{"compound": "ordered WTe1.5Se1.5", "space_group": "P-1", "method": "rVV10", "V/N [Å3/atom]": 25}
{"compound": "Nb2Ba3S7", "space_group": "I4/mmm", "system": "neutral S-site vacancy (site 1 of 3), relative to the pure elements, supercell of 24 atoms", "method": "rev-vdW-DF2", "remark": "doubtful: it includes the strain energy of another functional's geometry", "formation energy E_f [eV]": 3.0}
{"compound": "Ti2TeSe6", "space_group": "C2/m", "system": "free-standing 2D crystal, layer number N = 1", "method": "rVV10", "ΔEf [eV/atom]": -0.6}
{"compound": "AuPd5Mg4", "space_group": "P4/mmm", "method": "r2SCAN", "V/N [Å3/atom]": 16}
{"compound": "InAlP2", "space_group": "I-42d", "system": "(110) surface, 4.0 Å film", "method": "r2SCAN", "calculated energy band gap [eV]": 2.4, "experiment": "Al0.5In0.5P (alloy, F-43m): smallest direct gap = 2.69 eV (film, 5 K)"}
{"compound": "AuY (100)", "space_group": "Cmcm", "system": "thickness t = 7.4 Å", "method": "HSE06", "N(E) within ~0.2 eV of EF [states/eV per atom]": 0.737}
{"compound": "SnRhIrHf", "space_group": "I-4m2", "system": "neutral Ir-site vacancy, relative to the pure elements, supercell of 32 atoms", "method": "r2SCAN+SOC", "formation energy E_f [eV]": 1.5}
{"compound": "Cs2NiBrCl5", "space_group": "I4mm", "method": "LAK", "strong-absorption edge at α = 10 × 10⁴ cm⁻¹ [eV]": 1.326, "reflectance at 589 nm [%]": 6.638, "index of refraction at 589 nm": 1.347, "k at 589 nm": 0.513, "index of refraction at 193 nm": 1.746, "k at 193 nm": 0.001}
{"compound": "In5CP2N2", "space_group": "C2/m", "method": "PET-OMAD-S (machine-learned potential)", "V/N [Å3/atom]": 16}
{"compound": "AcSCl (110)", "space_group": "F-43m", "system": "thickness t = 22.1 Å", "method": "HISS", "electron affinity χ [eV]": 1.4}
{"compound": "K3Ag3SbAs", "space_group": "R3m", "method": "SevenNet-0+D3(BJ) (machine-learned potential)", "ΔEf [eV/atom]": -0.3}
{"compound": "Ti2Ru3IrAl2", "space_group": "P4/mmm", "method": "HSE06", "N(E) within ~0.4 eV of EF [states/eV per atom]": 0.227}